First-principles data

| Formula | Symmetry | Case | experiment | Method | Remark | Result |
|---|---|---|---|---|---|---|
| RaAlInBr<sub>6</sub> | No. 146 | - | - | PET-MAD-S 1.6+D3(BJ) (machine-learned potential) | - | highest Γ-point phonon frequency of the simulation cell 370.0 cm-1; ΔH<sub>mix</sub> relative to RaIn<sub>2</sub>Br<sub>6</sub> (R3) and RaAl<sub>2</sub>Br<sub>6</sub> (R3) -9.743 meV per atom |
| TiGeO<sub>4</sub> | No. 31 | - | - | HISS+SOC | - | theoretical energy gap 4.14 eV |
| Hf<sub>3</sub>CO<sub>2</sub> | No. 139 | - | - | DFT (PBEsol) | - | mean density of states in a window of roughly ±0.2 eV centred on E<sub>F</sub> 0.407 states/eV per atom; unscreened plasma energy in the basal plane 7.850 eV |
| MgMoCl6 | R-3 | - | - | TM | - | formation enthalpy -1.31 eV/atom |
| Ba2CaScSb2 | P-4m2 | - | - | DFT (PBEsol) | - | formation enthalpy -0.80 eV/atom |
| AgCu<sub>3</sub> | No. 47 | - | - | SCAN+rVV10 | doubtful: it includes the strain energy of another functional's geometry | formation enthalpy 0.08 eV/atom |
| BaCu<sub>2</sub>GeS<sub>4</sub> | No. 152 | - | BaCu2GeS4 (P31): volume 21.65 Å³/atom (diffraction) | r2SCAN meta-GGA | - | volume per atom 21.6 A^3/atom |
| LuAuO<sub>2</sub> | No. 194 | - | - | MACE-MPA-0 (machine-learned potential) | - | volume per atom 15.8 A^3/atom |
| BaIn<sub>2</sub>Ga<sub>2</sub> | No. 139 | at 4 GPa | - | HSE06 hybrid DFT | - | theoretical energy gap 0.00 eV |
| Ge<sub>2</sub>SSe<sub>3</sub> | No. 5 | - | - | DFT (PBEsol) | - | volume per atom 26.1 A^3/atom |
| KTl<sub>2</sub>InBr<sub>4</sub> | No. 10 | -2.4% isotropic strain within the (100) plane | - | HSE06 hybrid DFT | - | theoretical energy gap 2.30 eV |
| Sc<sub>2</sub>HfN<sub>3</sub> | No. 139 | - | - | r2SCAN+rVV10 | - | mean density of states in a window of roughly ±0.2 eV centred on E<sub>F</sub> 0.171 states/eV per atom |
| InAl<sub>2</sub>N<sub>3</sub> | No. 36 | - | - | RPA@r2SCAN | - | formation enthalpy -1.08 eV/atom |
| MgHg<sub>3</sub>S<sub>2</sub>Te<sub>2</sub> | No. 38 | - | - | PET-OMAD-S (machine-learned potential) | - | formation enthalpy -0.36 eV/atom |
| Ba<sub>2</sub>CaAu | No. 123 | - | - | HSE06 hybrid DFT | - | incompressibility 19 GPa |
| Ca<sub>2</sub>ScNbO<sub>6</sub> | No. 225 | - | - | BEEF-vdW | doubtful | reciprocal of the direction-averaged inverse hole effective mass 1.370 mₑ |